DFT results

Experimentally, unstrained C18H10Cl2O2S2 (P-1) has an optical gap of 2.08 eV (295 K, optical spectroscopy).
Q: What does HSE06+D3(BJ) give for C18H10Cl2O2S2 in P-1 (-2.4% uniaxial strain along [100])?
A: The calculated band gap is 2.0 eV.

Q: What does r²SCAN give for HfAu3NaTe4 in P-43m, no. 215 ((001) in-plane biaxial strain of +1.2%)?
A: The hole mass (harmonic mean over directions) is 0.333 m_e, the energy relative to the unstrained cell is 1.315 meV/atom and the mean in-plane stress, positive in tension is 0.565 GPa.

Task: estimate the PBEsol result for MnCo2In3 in P4/mmm.
Answer: bulk modulus 121 GPa

Task: estimate the PBEsol result for CrMn2Ir3 in Amm2.
Answer: volume 12 Å³/atom

Task: estimate the AM05 result for CsClF6 in R-3m, no. 166.
Answer: elastic constant C33 24.91 GPa, elastic constant C44 6.80 GPa, transverse speed of sound in a polycrystal 1.366 km/s and elastic Debye temperature 172.8 K

Q: What does PBEsol give for CeIrSn3 in I4mm?
A: The density of states within about 0.2 eV of the Fermi level is 2.152 states/eV per atom, the spin polarisation near the Fermi level is 80.89 % and the largest spin moment on one atom is 0.907 μB.

Q: What does PBEsol give for Sn4CdS2Te3 in I4/mmm, no. 139?
A: The volume is 28 Å³/atom.

Experimentally, PdMn (P4/mmm) has a volume of 14.84 Å³/atom (diffraction).
Q: What does r²SCAN give for PdMn in P4/mmm, no. 123 (remark: not the ground state; doubtful: it relaxed to a cell whose proportions differ from the given one's by over 8%)?
A: The volume is 15 Å³/atom.

Task: estimate the r²SCAN result for CdMgSe2 in Amm2, no. 38 (+1% biaxial strain in (100), no Poisson relaxation).
Answer: median energy of the optical transitions 6.005 eV, energy relative to the unstrained cell 0.646 meV/atom and mean in-plane stress, positive in tension 0.498 GPa

When Po (R-3m) is measured, the band gap is 0 eV (β, simple rhombohedral, metallic, no gap).
Task: estimate the PBEsol result for polonium in R-3m, no. 166.
Answer: calculated band gap 0.0 eV

Q: What does MGGAC give for C12H8AuN5O3 in C2, no. 5?
A: The calculated band gap is 1.6 eV.

Q: What does HSE06 give for In3AlCd2Se8 in R-3m, no. 166?
A: The volume is 26 Å³/atom.